crystal, space group, system, measured, theory, remark, result
VO₂, "Pmc2₁, No. 26", -, VO2 (P21/c): density = 4.65 g/cm³, PBE, not the ground state; doubtful: the cell's symmetry or starting geometry may have kept it from a lower structure, density 4.173 g/cm³; mean distance to the nearest neighbour 1.832 Å; lattice constant a 3.001 Å; lattice constant b 4.721 Å; lattice constant c 9.319 Å; mean distance from the V site to its 6 nearest neighbours 1.956 Å
In₄As₃Sb, "Amm2, No. 38", -4.5% biaxial strain in the (001) plane, -, PBEsol+D3, -, "energy relative to the unstrained cell 28.40 meV/atom; mean in-plane stress, positive in tension -3.573 GPa"
InAlN2, P4/mmm, -, -, PET-MAD-S 1.6 (machine-learned potential), -, elastic constant C44 197.6 GPa
Mg₃S₂Te, "P3m1, No. 156", -, -, LDA, -, volume 25.1 Å³ per atom
VSrSb₂, "I4/mmm, No. 139", -, -, PBEsol, not the ground state, density 6.174 g/cm³; mean distance to the nearest neighbour 2.912 Å; lattice constant a 4.171 Å; lattice constant c 23.63 Å; mean distance from the Sb site to its first shell of neighbours 3.024 Å
Nb₄TiZrSi₁₂, "P2, No. 3", -, -, PET-MAD-S 1.6 (machine-learned potential), without LO-TO splitting, top optical phonon 382 cm⁻¹
TaTe₂, "Pa3̄, No. 205", -, -, r²SCAN, -, density of states within about 0.4 eV of the Fermi level 1.107 states/eV per atom
AlGa₂In₂As₅, "R3m, No. 160", +1% uniaxial strain along [11-20], -, PBEsol, -, lattice constant c 50.55 Å; density 5.113 g/cm³; mean distance to the nearest neighbour 2.487 Å; shortest distance from As to its first shell of neighbours 2.444 Å; longest distance from As to its first shell of neighbours 2.637 Å; mean transverse strain -0.265 %
Al₃SnTiZr₃, "Pm, No. 6", -, -, PET-OMat-S (machine-learned potential), -, volume 19.4 Å³ per atom
SnSi₄Ge₅, "I4̄, No. 82", +1.6% uniaxial strain along [001], -, PBEsol, -, volume 22.8 Å³ per atom
TiHfSr₂O₆, "Fm3̄m, No. 225", +1% biaxial strain in the (001) plane, -, PBEsol, -, density 6.375 g/cm³; mean distance to the nearest neighbour 2.138 Å; shortest distance from Sr to its first shell of neighbours 2.834 Å; longest distance from Sr to its first shell of neighbours 2.855 Å; strain normal to the (001) plane -0.501 %
SnTiMg₄O₈, "F4̄3m, No. 216", -, -, rigid-ion Morse (force field), -, shear modulus (Hill average) 61.29 GPa; Young's modulus (Hill average) 161.9 GPa; elastic constant C11 197.7 GPa; elastic constant C12 127.4 GPa; elastic constant C44 88.90 GPa; Poisson's ratio (Hill average) 0.321
Sb2Se3, Pnma, +1.5% biaxial strain in the (100) plane, unstrained Sb2Se3 (Pnma): volume = 27.09 Å³/atom (diffraction), PBE+D3(BJ), -, volume 26.8 Å³ per atom
Ni₄YB, "P6/mmm, No. 191", +2.4% biaxial strain in the (10-10) plane, -, PBEsol, -, "density of states within about 0.4 eV of the Fermi level 0.617 states/eV per atom; energy relative to the unstrained cell 13.15 meV/atom; mean in-plane stress, positive in tension 7.351 GPa"
zinc-blende FeN, "F4̄3m, No. 216", -1.2% biaxial strain in the (001) plane, unstrained FeN (F-43m): volume = 9.99 Å³/atom (diffraction), PBE, -, volume 9.5 Å³ per atom
BaSrBiCl, P4/mmm, -, -, r²SCAN, -, lowest optical phonon at the zone centre (negative if imaginary) 21.64 cm⁻¹
Au5CuSn6, P-3m1, -1.6% biaxial strain in the (0001) plane, -, r²SCAN, -, computed band gap 0.00 eV
SrSc2ZrO6, P21/c, -, -, PBEsol, -, mean electron mass 1.24 electron masses
NiCo₂Rh, "P3m1, No. 156", -, -, PET-OMat-S (machine-learned potential), -, lowest optical phonon at the zone centre (negative if imaginary) 105.2 cm⁻¹
NiCo₂Si₆, "Cmmm, No. 65", -, -, PBE, -, density of states within about 0.4 eV of the Fermi level 0.257 states/eV per atom
TiZrSiGe, "Pm, No. 6", -, -, revPBE, doubtful: it includes the strain energy of another functional's geometry, energy of formation -0.71 eV per atom
SnBaF₄, "P4/nmm, No. 129", +1% uniaxial strain along [110], -, revPBE+D3(BJ), -, computed band gap 3.57 eV
VS₂, -, "2D slab, +2.4% biaxial strain in its plane", -, LDA, doubtful, density of states within about 0.2 eV of the Fermi level 0.802 states/eV per atom; largest spin moment on one atom 0.000 μB
Sb, Pm-3m, -, -, LAK, doubtful, density of states within about 0.2 eV of the Fermi level 0.480 states/eV per atom
Hg₃Mn, "P4/mmm, No. 123", -, -, PBE, -, density of states within about 0.4 eV of the Fermi level 0.518 states/eV per atom; largest spin moment on one atom 4.030 μB
alpha-NiS, P63/mmc, started as P-3m1, -, RPBE, -, density of states within about 0.2 eV of the Fermi level 0.685 states/eV per atom; mean Fermi velocity 3.238 10⁵ m/s
Sn₃Mg₅Cs₂, "I4/mmm, No. 139", -, -, LDA, doubtful, density of states within about 0.2 eV of the Fermi level 0.208 states/eV per atom
ScInO₃, "P3m1, No. 156", -, -, LDA, -, computed smallest direct gap 2.275 eV
InGaSSe, -, "sheet, -0.5% biaxial strain in its plane", -, GLLB-SC, -, hole mass (harmonic mean over directions) 2.980 m_e
Re2FeCu, Pmm2, -, -, MACE-MPA-0 (machine-learned potential), -, energy of formation 0.23 eV per atom
NiFe₃B₂, "Fmm2, No. 42", -, -, MACE-MPA-0 (machine-learned potential), -, volume 9.0 Å³ per atom
AgMo, "Cmmm, No. 65", +1.5% uniaxial strain along [100], -, AM05, -, "density of states within about 0.2 eV of the Fermi level 0.677 states/eV per atom; mean Fermi velocity 5.644 10⁵ m/s; energy relative to the unstrained cell 0.623 meV/atom; uniaxial stress, positive in tension 0.618 GPa"